{"formula": "half-Heusler TiNiSn", "sg": "F-43m", "xc": "PBEsol", "atomic volume [Å³ per atom]": 17, "observed": "volume 17.44 Å³/atom (diffraction)"}
{"formula": "wurtzite beryllium monoxide", "sg": "P63mc", "case": "at p = 10 GPa", "xc": "LDA", "atomic volume [Å³ per atom]": 6, "observed": "BeO (P63mc) at ambient pressure: volume 6.90 Å³/atom (diffraction)"}
{"formula": "antifluorite sodium monosulfide", "sg": "Fm-3m", "xc": "PBEsol", "atomic volume [Å³ per atom]": 23, "observed": "volume 23.39 Å³/atom (diffraction)"}
{"formula": "rutile germanium(IV) oxide", "case": "+0.5% (001) biaxial strain", "xc": "r2SCAN", "atomic volume [Å³ per atom]": 9, "observed": "unstrained GeO2 (P42/mnm): volume 9.20 Å³/atom (diffraction)"}